First-principles data

Crystal, Space group, Functional, Remark, Result, expt.
K2LiMnP2, "P-4m2, no. 115", PBE, -, largest atomic magnetic moment 3.54 μ_B; volume magnetization μ_0M 0.34 T; spin polarization ratio at the Fermi energy (absolute value) 100 %; energy change from FM to the most stable non-FM ordering 11.3 meV per magnetic atom, -
nickel sulphide (NiS), "Fm-3m, no. 225", r2SCAN+rVV10, -, largest atomic magnetic moment 1.22 μ_B; volume magnetization μ_0M 0.00 T; spin polarization ratio at the Fermi energy (absolute value) 0.0 %; energy change from FM to the most stable non-FM ordering -248.7 meV per magnetic atom, "NiS (P63/mmc): ordered moment 1.66 μB (for Ni, 4.2 K, neutron powder diffraction)"
MnNi2As, "Fm-3m, no. 225", r2SCAN, -, largest atomic magnetic moment 3.76 μ_B; volume magnetization μ_0M 1.05 T; spin polarization ratio at the Fermi energy (absolute value) 19 %; energy change from FM to the most stable non-FM ordering 62.3 meV per magnetic atom, -
KMoF4, "P2_1/c, no. 14", r2SCAN+U, the magnetic order is undecided, largest atomic magnetic moment 1.70 μ_B; volume magnetization μ_0M 0.37 T; energy change from FM to the most stable non-FM ordering 0.0 meV per magnetic atom, -
orthorhombic rubidium ferrite, -, r2SCAN+U, -, largest atomic magnetic moment 3.67 μ_B; volume magnetization μ_0M 0.00 T; energy change from FM to the most stable non-FM ordering -327 meV per magnetic atom, "ordered moment 3.925 μB (for Fe, neutron powder diffraction)"
Ba2GdPaO6, "Fm-3m, no. 225", r2SCAN, the magnetic order is undecided, largest atomic magnetic moment 6.83 μ_B; volume magnetization μ_0M 0.47 T; energy change from FM to the most stable non-FM ordering 0.0 meV per magnetic atom, -
Ce4B7C9, "Pmm2, no. 25", r2SCAN, -, largest atomic magnetic moment 0.82 μ_B; volume magnetization μ_0M 0.00 T; spin polarization ratio at the Fermi energy (absolute value) 0.0 %; energy change from FM to the most stable non-FM ordering -13 meV per magnetic atom, -
U4BC3, "C2/m, no. 12", r2SCAN, -, largest atomic magnetic moment 0.85 μ_B; volume magnetization μ_0M 0.00 T; spin polarization ratio at the Fermi energy (absolute value) 0.0 %; energy change from FM to the most stable non-FM ordering -29.1 meV per magnetic atom, -
KVH3, P63/mmc, r2SCAN, -, largest atomic magnetic moment 1.66 μ_B; volume magnetization μ_0M 0.00 T; energy change from FM to the most stable non-FM ordering -341.7 meV per magnetic atom, -
Mn4Fe11Ga5, "I4/m, no. 87", r2SCAN, -, largest atomic magnetic moment 3.47 μ_B; volume magnetization μ_0M 1.97 T; spin polarization ratio at the Fermi energy (absolute value) 63 %; energy change from FM to the most stable non-FM ordering 17 meV per magnetic atom, -
Ca9Ge, "I4/mmm, no. 139", r2SCAN, -, largest atomic magnetic moment 0.09 μ_B; volume magnetization μ_0M 0.06 T; spin polarization ratio at the Fermi energy (absolute value) 30 %; energy change from FM to the most stable non-FM ordering 11.3 meV per magnetic atom, -
diiron nickel tetraoxide (NiFe2O4), "C2/m, no. 12", r2SCAN+U, -, largest atomic magnetic moment 3.95 μ_B, "NiFe2O4 (inverse spinel, Fd-3m): ordered moment 4.73 μB (for Fe, octahedral B site, neutron diffraction)"